SrSnF$_{6}$ in P312, No. 149 by SevenNet-l3i5 (machine-learned potential) => formation energy per atom -3.11 eV per atom
D019 Fe$_{3}$Sn, uniaxial ε_[1-100] = +1%, ε$_{⊥}$ = 0 by PBEsol+DMFT => maximum PM-phase persistent d-shell moment 1.930 μB, largest instantaneous d-shell magnetic moment 2.406 μB, mass enhancement m*/m 5.220
Ti$_{2}$TaGeSi$_{5}$ in C2, No. 5 by DFT (r2SCAN) => D(E) averaged from about 0.2 eV below to about 0.2 eV above E$_{F}$ 0.279 states/eV per atom
V$_{2}$RhGa in P4/mmm, No. 123 by PBEsol+SOC (remark: doubtful: it includes the strain energy of another functional's geometry) => formation energy per atom -0.35 eV per atom
Fe$_{5}$Pb in P-3m1, No. 164 by DFT-PBEsol => elastic constant C$_{13}$ 97.46 GPa, elastic constant C$_{33}$ 209.5 GPa, elastic constant C$_{44}$ 63.22 GPa, largest local spin magnetic moment μ$_{spin}$ 2.481 μB, Voigt-Reuss-Hill Poisson ratio ν$_{VRH}$ 0.333, longitudinal acoustic velocity (polycrystalline average) 4.730 km/s
InAl$_{3}$P$_{4}$ in Pmm2, No. 25 by r2SCAN+D3(BJ)-ATM => minimum optical phonon frequency ω$_{min}$ at the Γ point (imaginary modes negative) 84.41 1/cm, average electronic part of the relative permittivity 7.809, orientationally averaged refractive index in the long-wavelength limit 2.795
ZrNiCuAl in P-6m2 by EAM (force field) => B$_{0}$ 106 GPa
Si in Ia-3 by BEEF-vdW => volume per atom 18.5 A^3/atom [lab value: volume = 18.26 Å³/atom (diffraction)]